Q: What does MACE-MPA-0 (machine-learned potential) give for CuZn₅O₆ (Cm)?
A: The volume per atom is 12.4 Å³/atom.

Task: estimate the CHGNet 0.3.0+D3(BJ) (machine-learned potential) result for ScGaAlN3 (I4mm).
Answer: volume per atom 9.7 Å³/atom

Q: What does SevenNet-l3i5 (machine-learned potential) give for Cu₄CoNiSn₂ (Amm2)?
A: The volume per atom is 13.7 Å³/atom.

Task: estimate the SevenNet-l3i5 (machine-learned potential) result for TaNbP₂ (Imm2) (-0.8% (001) biaxial strain).
Answer: volume per atom 15.9 Å³/atom

Task: estimate the MACE-MPA-0 (machine-learned potential) result for Fe₄Co₃ (R3) (pressure: 10 GPa).
Answer: volume per atom 10.8 Å³/atom

Q: What does MACE-MPA-0 (machine-learned potential) give for PbAl2HfO6 (I-42m)?
A: The volume per atom is 10.7 Å³/atom.

Task: estimate the PBE result for TiTaAl₂ (P4/mmm).
Answer: volume per atom 16.4 Å³/atom

In the lab, GaS (P63/mmc) shows a volume of 21.57 Å³/atom (diffraction).
Q: What does r2SCAN+D3(BJ) give for 2H-GaS (initial structure: P63/mmc)?
A: The volume per atom is 21.6 Å³/atom.

Q: What does PBE give for ErFe₄B₄ (P4₂/nmc)?
A: The volume per atom is 9.7 Å³/atom.

Q: What does PET-MAD-S 1.6 (machine-learned potential) give for LaSbSc₂O₆ (R32)?
A: The volume per atom is 13.1 Å³/atom.

Q: What does rev-vdW-DF2 give for Mg₅Ge₃O₈ (Cm) (pressure: 1 GPa)?
A: The volume per atom is 11.3 Å³/atom.

Q: What does PBE give for CuBS2 (I-42d)?
A: The volume per atom is 14.3 Å³/atom.

In experiments on NiFe (P4/mmm), the volume is 11.49 Å³/atom (diffraction).
Task: estimate the BLYP result for tetrataenite (NiFe).
Answer: volume per atom 11.8 Å³/atom

In the lab, CuCl (P63mc) shows a volume of 21.25 Å³/atom (diffraction).
Q: What does PET-OMat-S+D3(BJ) (machine-learned potential) give for β-CuCl?
A: The volume per atom is 18.8 Å³/atom.

In experiments on CO2 (Pa-3), the volume is 14.82 Å³/atom (150 K, diffraction).
Task: estimate the PBEsol result for CO₂ (P3₂21).
Answer: volume per atom 7.2 Å³/atom

Q: What does r2SCAN give for Sn₃Si₂GeO₁₂ (P2) (pressure: 10 GPa)?
A: The volume per atom is 11.4 Å³/atom.

In the lab, unstrained Al2O3 (C2/m) shows a volume of 9.37 Å³/atom (diffraction).
Q: What does PBE give for theta-Al₂O₃ (ε_[010] = +3%, uniaxial)?
A: The volume per atom is 9.8 Å³/atom.

Task: estimate the PBE+D3(BJ) result for SbB₅N₆ (Amm2).
Answer: volume per atom 10.5 Å³/atom

When CuInO2 (R-3m) is measured, the volume is 13.60 Å³/atom (diffraction).
Q: What does PBE give for 2H-CuInO₂?
A: The volume per atom is 14.3 Å³/atom.

Task: estimate the PBE result for Pt3Al3BC (Amm2).
Answer: volume per atom 15.0 Å³/atom

Q: What does GFN1-xTB (tight binding) give for CoNi₃Si₄ (Pm) (+3% (100) biaxial strain) (remark: doubtful: it relaxed to a cell whose proportions differ from the given one's by over 8%)?
A: The volume per atom is 13.7 Å³/atom.

Q: What does PET-OMat-S (machine-learned potential) give for InGaCuO₄ (R3m)?
A: The volume per atom is 12.0 Å³/atom.

Task: estimate the PBEsol result for VW₃Ge₂Si₆ (Cm) (+1% (100) biaxial strain).
Answer: volume per atom 13.8 Å³/atom

Task: estimate the rigid-ion Morse (force field) result for Sr₂TiSnO₆ (I4/m) (ε_[001] = -0.75%, uniaxial) (remark: doubtful).
Answer: volume per atom 12.7 Å³/atom

Experimentally, Ta2O5 (Pmmm) has a volume of 12.73 Å³/atom (diffraction).
Task: estimate the PET-OMat-S (machine-learned potential) result for Ta₂O₅ (Pmmn).
Answer: volume per atom 14.1 Å³/atom

Task: estimate the PBEsol result for Pd₅PtGe₃ (Amm2) (+1.5% (001) biaxial strain).
Answer: volume per atom 15.0 Å³/atom

In experiments on TiTe2 (P-3m1) at ambient pressure, the volume is 26.76 Å³/atom (diffraction).
Task: estimate the optB88-vdW result for CdI2-type TiTe₂ (pressure: 1 GPa).
Answer: volume per atom 27.4 Å³/atom

Q: What does PBE+D3 give for CaMgF₄ (Pmn2₁)?
A: The volume per atom is 11.5 Å³/atom.

Q: What does SevenNet-l3i5 (machine-learned potential) give for TaVS2 (R-3m) (remark: doubtful: it relaxed to a cell whose proportions differ from the given one's by over 8%)?
A: The volume per atom is 14.6 Å³/atom.

Q: What does PET-MAD-S 1.6+D3(BJ) (machine-learned potential) give for In₂Al₃N₅ (R3m) (+2% (0001) biaxial strain)?
A: The volume per atom is 12.7 Å³/atom.

Experimentally, Cu2PbO2 (C2/c) has a volume of 15.08 Å³/atom (diffraction).
Task: estimate the vdW-DF2 result for Cu₂PbO₂ (C2/c).
Answer: volume per atom 17.7 Å³/atom

Q: What does PET-OMat-S (machine-learned potential) give for Rb₂PbSnIBr₅ (Pmmm)?
A: The volume per atom is 43.4 Å³/atom.